pyrochlore Nd2Zr2O7: theory against experiment

### Poisson's ratio
| source | value | notes |
|---|---|---|
| r2SCAN | 0.27 | calculated |
| experiment | 0.271 | powder |

### Lattice constant a
| source | value | notes |
|---|---|---|
| rev-vdW-DF2 | 10.71 Å | calculated |
| RPBE | 10.85 Å | calculated |
| PBE | 10.76 Å | calculated |
| HSE06+D3 | 10.61 Å | calculated |
| PBEsol | 10.6 Å | calculated |
| HSE06 | 10.69 Å | calculated |
| revTPSS | 10.71 Å | calculated |
| r2SCAN | 10.71 Å | calculated |
| LAK | 10.8 Å | calculated |
| PBE0 | 10.69 Å | calculated |
| LDA | 10.56 Å | calculated |
| B3LYP | 10.78 Å | calculated |
| revPBE+D3 | 10.71 Å | calculated |
| HSEsol | 10.61 Å | calculated |
| experiment | 10.684 Å | diffraction |
| experiment | 10.651 Å | cubic pyrochlore, 300 K, powder XRD |
| experiment | 10.674 Å | pyrochlore, 290 K, synchrotron powder XRD |
| experiment | 10.691 Å | cubic pyrochlore, 300 K, powder XRD |

### Formation energy
| source | value | notes |
|---|---|---|
| LDA | -3.778 eV/atom | calculated |
| optB88-vdW | -3.745 eV/atom | calculated |
| r²SCAN0 | -3.843 eV/atom | calculated |
| r²SCAN+D3 | -3.782 eV/atom | calculated |
| PBE | -3.423 eV/atom | calculated |
| B3LYP | -3.792 eV/atom | calculated |
| r2SCAN | -3.748 eV/atom | calculated |
| optB86b-vdW | -3.645 eV/atom | calculated |
| HSE06+D3 | -3.655 eV/atom | calculated |
| PBEsol | -3.539 eV/atom | calculated |
| PBE0 | -3.625 eV/atom | calculated |
| vdW-DF2 | -3.826 eV/atom | calculated |
| HSE06 | -3.599 eV/atom | calculated |
| MS2 | -3.54 eV/atom | calculated |
| experiment | -4122 kJ/mol, or -3.8835 eV/atom | formation enthalpy, 298 K |

### Static dielectric constant
| source | value | notes |
|---|---|---|
| r2SCAN | 33.4 | calculated |
| experiment | 23.4 | ceramic |